| crystal | symmetry | case | functional | volume per atom [A^3/atom] | lab value |
|---|---|---|---|---|---|
| HfSnO₄ | P-4m2 | - | SevenNet-l3i5 (machine-learned potential) | 11.7 | - |
| inverse spinel magnesium ferrite | Imma | - | DFT-r2SCAN | 10.4 | MgFe2O4 (P4122): volume = 9.98 Å³/atom (diffraction) |
| VMoSe₄ | Cm | - | rVV10 | 20.8 | - |
| RbKMoCl₄Br₂ | C2 | -2.4% [001] uniaxial strain | MACE-MPA-0 (machine-learned potential) | 31.5 | - |